Simulation summary

formula  symmetry  system  functional  remark  result  measured
Pd3Fe  P63/mmc  -  EAM (force field)  -  elastic tensor component C44 39.34 GPa; Poisson's ratio (Voigt–Reuss–Hill average) 0.373; longitudinal wave velocity of the polycrystalline aggregate 4.868 km s⁻¹; polycrystalline shear wave velocity 2.194 km s⁻¹; θ_D from elastic constants 304.8 K  -
NbCrMo6  P4/mmm  -  PET-OMat-S (machine-learned potential)  -  elastic tensor component C44 82.30 GPa; Poisson's ratio (Voigt–Reuss–Hill average) 0.316; longitudinal wave velocity of the polycrystalline aggregate 6.160 km s⁻¹; polycrystalline shear wave velocity 3.195 km s⁻¹; θ_D from elastic constants 426.2 K  -
ZrAu8  I4/mmm  -  MACE-MPA-0 (machine-learned potential)  -  elastic tensor component C44 31.93 GPa; Poisson's ratio (Voigt–Reuss–Hill average) 0.419; longitudinal wave velocity of the polycrystalline aggregate 3.090 km s⁻¹; polycrystalline shear wave velocity 1.156 km s⁻¹; θ_D from elastic constants 147.9 K  -
MgCd5S3Te3  P3m1  using the MgHg5S3Te3 cell parameters  PBEsol  -  elastic tensor component C44 12.32 GPa; Poisson's ratio (Voigt–Reuss–Hill average) 0.353; longitudinal wave velocity of the polycrystalline aggregate 3.554 km s⁻¹; polycrystalline shear wave velocity 1.693 km s⁻¹; θ_D from elastic constants 183.3 K  -
LiLa2NbO6  R3  -  MACE-MPA-0 (machine-learned potential)  -  elastic tensor component C44 38.58 GPa; Poisson's ratio (Voigt–Reuss–Hill average) 0.215; longitudinal wave velocity of the polycrystalline aggregate 4.370 km s⁻¹; polycrystalline shear wave velocity 2.631 km s⁻¹; θ_D from elastic constants 365.9 K  -
SrMnF6  P312  -  PBEsol  -  elastic tensor component C44 32.22 GPa; largest local spin magnetic moment μ_spin 2.693 Bohr magnetons; magnetocrystalline anisotropy per atom (positive favours an easy axis over an easy plane) -0.005 meV atom⁻¹; magnetocrystalline anisotropy energy density (positive for an easy axis) -0.050 MJ/m³; Poisson's ratio (Voigt–Reuss–Hill average) 0.344; longitudinal wave velocity of the polycrystalline aggregate 3.946 km s⁻¹  -
VNi6Ge6  P6/mmm  -  MACE-MPA-0 (machine-learned potential)  -  elastic tensor component C44 50.56 GPa; Poisson's ratio (Voigt–Reuss–Hill average) 0.322; longitudinal wave velocity of the polycrystalline aggregate 5.312 km s⁻¹; polycrystalline shear wave velocity 2.724 km s⁻¹; θ_D from elastic constants 384.6 K  -
KIrS2  P-3m1  -  SevenNet-0 (machine-learned potential)  -  elastic tensor component C44 20.80 GPa; Poisson's ratio (Voigt–Reuss–Hill average) 0.309; longitudinal wave velocity of the polycrystalline aggregate 3.996 km s⁻¹; polycrystalline shear wave velocity 2.101 km s⁻¹; θ_D from elastic constants 252.7 K  -
SiGe  I-4  on the lattice of SiSn  PBEsol  -  elastic tensor component C44 42.31 GPa; Poisson's ratio (Voigt–Reuss–Hill average) -0.030; longitudinal wave velocity of the polycrystalline aggregate 4.900 km s⁻¹; polycrystalline shear wave velocity 3.516 km s⁻¹; θ_D from elastic constants 379.7 K  -
Ca2MnBr6  R-3  -  BEEF-vdW  -  elastic tensor component C44 2.96 GPa; largest local spin magnetic moment μ_spin 4.480 Bohr magnetons; Poisson's ratio (Voigt–Reuss–Hill average) 0.285  -
CdZrN2  I41/amd  using the MgZrN2 cell parameters  PET-MAD-S 1.6 (machine-learned potential)  -  elastic tensor component C44 98.03 GPa; Poisson's ratio (Voigt–Reuss–Hill average) 0.317; longitudinal wave velocity of the polycrystalline aggregate 7.236 km s⁻¹; polycrystalline shear wave velocity 3.744 km s⁻¹; θ_D from elastic constants 553.9 K  -
In3Ga3Sb2As4  P3m1  -  r2SCAN  -  elastic tensor component C44 24.59 GPa; Poisson's ratio (Voigt–Reuss–Hill average) 0.268; hardness (Vickers, empirical estimate) 4.551 GPa; longitudinal wave velocity of the polycrystalline aggregate 4.168 km s⁻¹; polycrystalline shear wave velocity 2.348 km s⁻¹; θ_D from elastic constants 256.8 K  -
In4Al2P3As3  P3m1  -  PET-OMAD-S (machine-learned potential)  -  elastic tensor component C44 25.55 GPa; Poisson's ratio (Voigt–Reuss–Hill average) 0.298; hardness (Vickers, empirical estimate) 4.455 GPa; longitudinal wave velocity of the polycrystalline aggregate 4.725 km s⁻¹; polycrystalline shear wave velocity 2.533 km s⁻¹; θ_D from elastic constants 288.0 K  -
hexagonal Laves phase Mn2Co3Ge  P63/mmc  -  PET-OMat-S (machine-learned potential)  -  elastic tensor component C44 37.34 GPa; Poisson's ratio (Voigt–Reuss–Hill average) 0.353; longitudinal wave velocity of the polycrystalline aggregate 4.939 km s⁻¹; polycrystalline shear wave velocity 2.356 km s⁻¹; θ_D from elastic constants 339.6 K  -
In6N4PAs  P3m1  -  PBEsol  -  elastic tensor component C44 29.68 GPa; Poisson's ratio (Voigt–Reuss–Hill average) 0.337; hardness (Vickers, empirical estimate) 5.243 GPa; longitudinal wave velocity of the polycrystalline aggregate 4.740 km s⁻¹; polycrystalline shear wave velocity 2.349 km s⁻¹; θ_D from elastic constants 295.7 K  -
Ca4P2BrI  R-3m  -  PET-MAD-S 1.6 (machine-learned potential)  -  elastic tensor component C44 21.45 GPa; Poisson's ratio (Voigt–Reuss–Hill average) 0.246; longitudinal wave velocity of the polycrystalline aggregate 4.592 km s⁻¹; polycrystalline shear wave velocity 2.664 km s⁻¹; θ_D from elastic constants 288.1 K  -
Mo3Ir2Ni  P-6m2  -  PET-OMat-S (machine-learned potential)  -  elastic tensor component C44 114.4 GPa; Poisson's ratio (Voigt–Reuss–Hill average) 0.329; longitudinal wave velocity of the polycrystalline aggregate 5.238 km s⁻¹; polycrystalline shear wave velocity 2.644 km s⁻¹; θ_D from elastic constants 361.9 K  -
NaHg2GaO4  I-42m  -  PBEsol  -  elastic tensor component C44 27.78 GPa; Poisson's ratio (Voigt–Reuss–Hill average) 0.412; longitudinal wave velocity of the polycrystalline aggregate 3.608 km s⁻¹; polycrystalline shear wave velocity 1.396 km s⁻¹; θ_D from elastic constants 189.9 K  -
Mg3N2  P63/mmc  -  PET-OMAD-S (machine-learned potential)  -  elastic tensor component C44 82.95 GPa; Poisson's ratio (Voigt–Reuss–Hill average) 0.231; longitudinal wave velocity of the polycrystalline aggregate 8.869 km s⁻¹; polycrystalline shear wave velocity 5.245 km s⁻¹; θ_D from elastic constants 743.5 K  -
W8Re  I4/mmm  -  PET-OMat-S (machine-learned potential)  -  elastic tensor component C44 146.7 GPa; Poisson's ratio (Voigt–Reuss–Hill average) 0.290; longitudinal wave velocity of the polycrystalline aggregate 5.066 km s⁻¹; polycrystalline shear wave velocity 2.752 km s⁻¹; θ_D from elastic constants 362.4 K  -
Mn4GaSi3  R3  -  SevenNet-l3i5 (machine-learned potential)  -  elastic tensor component C44 68.57 GPa; Poisson's ratio (Voigt–Reuss–Hill average) 0.293; longitudinal wave velocity of the polycrystalline aggregate 6.053 km s⁻¹; polycrystalline shear wave velocity 3.273 km s⁻¹; θ_D from elastic constants 475.4 K  -
HfSi5N8  I-4  -  GFN1-xTB (tight binding)  doubtful: the cell is unstable against strain in DFT  elastic tensor component C44 80.93 GPa; Poisson's ratio (Voigt–Reuss–Hill average) 0.343; longitudinal wave velocity of the polycrystalline aggregate 7.739 km s⁻¹; polycrystalline shear wave velocity 3.781 km s⁻¹; θ_D from elastic constants 568.0 K  -
Hf2ZrN2  R3m  -  PET-OMat-S (machine-learned potential)  -  elastic tensor component C44 93.63 GPa; Poisson's ratio (Voigt–Reuss–Hill average) 0.262; longitudinal wave velocity of the polycrystalline aggregate 5.434 km s⁻¹; polycrystalline shear wave velocity 3.084 km s⁻¹; θ_D from elastic constants 421.9 K  -
Ti2Sn3S6Se4  P3m1  -  PET-OMat-S+D3(BJ) (machine-learned potential)  -  elastic tensor component C44 10.55 GPa; Poisson's ratio (Voigt–Reuss–Hill average) 0.265  -
KInCl3  R3  -  PET-MAD-S 1.6+D3(BJ) (machine-learned potential)  -  elastic tensor component C44 8.66 GPa; Poisson's ratio (Voigt–Reuss–Hill average) 0.358; longitudinal wave velocity of the polycrystalline aggregate 3.137 km s⁻¹; polycrystalline shear wave velocity 1.475 km s⁻¹; θ_D from elastic constants 158.2 K  -
PtNiPb2O6  R3  -  PET-OMat-S (machine-learned potential)  -  elastic tensor component C44 35.57 GPa; Poisson's ratio (Voigt–Reuss–Hill average) 0.335; longitudinal wave velocity of the polycrystalline aggregate 3.927 km s⁻¹; polycrystalline shear wave velocity 1.956 km s⁻¹; θ_D from elastic constants 277.8 K  -
VPtAl  P63/mmc  -  MACE-MPA-0 (machine-learned potential)  -  elastic tensor component C44 15.98 GPa; Poisson's ratio (Voigt–Reuss–Hill average) 0.393; longitudinal wave velocity of the polycrystalline aggregate 4.413 km s⁻¹; polycrystalline shear wave velocity 1.855 km s⁻¹; θ_D from elastic constants 256.3 K  -
fluorite-type lanthanum dihydride  -  -  HSEsol  -  elastic tensor component C44 54.49 GPa; Poisson's ratio (Voigt–Reuss–Hill average) 0.272; longitudinal wave velocity of the polycrystalline aggregate 4.739 km s⁻¹; polycrystalline shear wave velocity 2.654 km s⁻¹; θ_D from elastic constants 358.9 K  Debye temperature 348 K (calorimetric, low-temperature heat capacity)
Ca4NiO6  R-3c  -  PET-OMAD-S (machine-learned potential)  -  elastic tensor component C44 67.62 GPa; Poisson's ratio (Voigt–Reuss–Hill average) 0.258; longitudinal wave velocity of the polycrystalline aggregate 7.200 km s⁻¹; polycrystalline shear wave velocity 4.113 km s⁻¹; θ_D from elastic constants 597.4 K  -
Hf4MoSi3  I4/mcm  -  SevenNet-l3i5 (machine-learned potential)  -  elastic tensor component C44 41.03 GPa; Poisson's ratio (Voigt–Reuss–Hill average) 0.337; longitudinal wave velocity of the polycrystalline aggregate 4.564 km s⁻¹; polycrystalline shear wave velocity 2.263 km s⁻¹; θ_D from elastic constants 291.3 K  -
AgVS2  P63/mmc  -  MACE-MPA-0 (machine-learned potential)  -  elastic tensor component C44 24.12 GPa; Poisson's ratio (Voigt–Reuss–Hill average) 0.265; longitudinal wave velocity of the polycrystalline aggregate 4.355 km s⁻¹; polycrystalline shear wave velocity 2.463 km s⁻¹; θ_D from elastic constants 314.4 K  -
Nb2V2Si4As3P  I4mm  -  PET-OMat-S (machine-learned potential)  -  elastic tensor component C44 93.24 GPa; Poisson's ratio (Voigt–Reuss–Hill average) 0.223; longitudinal wave velocity of the polycrystalline aggregate 7.034 km s⁻¹; polycrystalline shear wave velocity 4.202 km s⁻¹; θ_D from elastic constants 558.9 K  -